Bi₂CaO₆ (P3̄1m)
functional: MACE-MPA-0 (machine-learned potential)
average volume per atom: 15.4 Å3/atom

Co2Pd5AuNi6 (C2)
functional: EAM (force field)
average volume per atom: 13.0 Å3/atom

CaSnO3 (R-3)
functional: vdW-DF-C09
average volume per atom: 13.6 Å3/atom
lab value: volume = 13.29 Å³/atom (diffraction)

Sn5Ge3O8 (Pmm2)
functional: r2SCAN+rVV10
average volume per atom: 15.9 Å3/atom

GaSbSe₂Te (P3m1)
functional: r2SCAN+D3(BJ)
average volume per atom: 25.9 Å3/atom

Ir₂SrSi₂ (I4/mmm)
functional: GGA-PBEsol
average volume per atom: 17.4 Å3/atom

RhY₃ (Pnma)
functional: GGA-PBEsol
average volume per atom: 25.9 Å3/atom

Cu₂Sc₂Ba₂Te₃Se₃ (Cm)
functional: GGA-PBEsol
average volume per atom: 26.1 Å3/atom

MoSmO₄ (I4₁/amd)
functional: GGA-PBEsol
average volume per atom: 15.5 Å3/atom

HgMg₃O₂S₂ (C2)
functional: HSE06 hybrid DFT
average volume per atom: 17.5 Å3/atom

PdCrAs (Pnma)
functional: MACE-MPA-0 (machine-learned potential)
average volume per atom: 15.8 Å3/atom

rock-salt HfC (Fm-3m)
functional: r2SCAN meta-GGA
average volume per atom: 12.4 Å3/atom

Ge₆SnSi₃C₆ (Pm)
functional: r2SCAN meta-GGA
average volume per atom: 14.1 Å3/atom

IrV₃ (Fm3̄m)
functional: r2SCAN meta-GGA
average volume per atom: 13.3 Å3/atom
lab value: IrV3 (Pm-3n): volume = 13.70 Å³/atom (diffraction)

NiCu₃Te₂Se₂ (Cmm2)
functional: GGA-PBEsol
average volume per atom: 20.7 Å3/atom

Sr2AuP (R3m)
functional: r2SCAN meta-GGA
average volume per atom: 31.9 Å3/atom

Ti4Co3 (P63/m)
functional: MEAM (force field)
average volume per atom: 13.5 Å3/atom

RbScS2 (R-3m)
functional: WC
average volume per atom: 23.6 Å3/atom
lab value: volume = 23.98 Å³/atom (293 K, diffraction)

CrMoTa₄ (P4/mmm)
functional: r2SCAN meta-GGA
average volume per atom: 16.5 Å3/atom

Sr2CaYMg8Pt4 (Cm)
functional: GGA-PBEsol
average volume per atom: 22.8 Å3/atom

chalcopyrite GaCuTe₂ (I4̄2d)
functional: PET-OMAD-S (machine-learned potential)
average volume per atom: 26.9 Å3/atom

InZr₂ (P6₃/mmc)
functional: vdW-DF3-opt1
average volume per atom: 21.7 Å3/atom

TiAg4 (Immm)
functional: SevenNet-l3i5 (machine-learned potential)
average volume per atom: 17.7 Å3/atom

half-Heusler LiZnAs (F-43m)
functional: r2SCAN meta-GGA
average volume per atom: 17.2 Å3/atom

SiGeC₂ (Pmn2₁)
functional: N12
average volume per atom: 11.3 Å3/atom

PtSe₂Br₂ (C2/m)
functional: HSE06+D3
average volume per atom: 25.1 Å3/atom

Sc₆As₂SeS₃ (C2)
functional: r2SCAN meta-GGA
average volume per atom: 19.1 Å3/atom

AgYBaSe₃ (Cmcm)
functional: HSE06 hybrid DFT
average volume per atom: 27.2 Å3/atom
lab value: volume = 26.36 Å³/atom (diffraction)

AlCoMn (P4/nmm)
functional: HSE06 hybrid DFT
remark: doubtful: the cell isn't fully relaxed
average volume per atom: 12.7 Å3/atom

WBa₂O₃F₄ (Cc)
functional: GGA-PBEsol
average volume per atom: 15.4 Å3/atom
lab value: volume = 15.59 Å³/atom (diffraction)

TaK₂Br₄I₂ (I4/mmm)
functional: TM
average volume per atom: 33.4 Å3/atom

Ca6CuPdGa6Sn4 (P-62m)
functional: r2SCAN meta-GGA
average volume per atom: 22.7 Å3/atom